Calculated properties

r2SCAN+SOC gives RhMo₃ (Pm3̄n) a density of states within about 0.4 eV of the Fermi level of 1.136 states/eV per atom. v2-sregTM predicts that ZnSnGePAs (P1) has a calculated band gap of 0.17 eV. DFT (PBEsol) gives Ni₂MnHfLu (Pmmm) (superlattice period 1 + 1) a calculated band gap of 0.00 eV. MS0 gives LuScNi2Al4 (Amm2) (1 + 1 superlattice) (remark: doubtful: it includes the strain energy of another functional's geometry) a formation energy of -0.67 eV/atom. PET-OMat-S (machine-learned potential) predicts that cubic TiS₂ has a volume of 19.8 Å³/atom. As measured, TiS2 (C2/m) has a volume of 39.12 Å³/atom (diffraction). PBEsol+D3 predicts that ZnMgC (F4̄3m) (superlattice period 1 + 1) has a bulk modulus of 133 GPa. DFT (PBEsol) gives Zn₄CuCaBaGe₃ (Pmm2) (superlattice period 1 + 1) a volume of 19.3 Å³/atom. PET-OMat-S (machine-learned potential) predicts that GaAl₄Mn₂Ge (P6̄m2) (superlattice period 1 + 1) has a bulk modulus of 108 GPa. DFT (r2SCAN) predicts that WTaHf₂Si₂ (Pmn2₁) (superlattice period 2 + 2) has a formation energy of -0.74 eV/atom. DFT (PBEsol) predicts that Ag2SnAsP (P2/m) (1 + 1 superlattice) has a volume of 20.1 Å³/atom. DFT (PBEsol) predicts that Sc₄SbAsS₂ (R3̄m) (superlattice period 2 + 2) has a density of states within about 0.4 eV of the Fermi level of 0.421 states/eV per atom. DFT (r2SCAN) predicts that RuCoFeCr (Pmm2) (superlattice period 2 + 2) (remark: doubtful) has a magnetic moment of 0.64 μB/atom.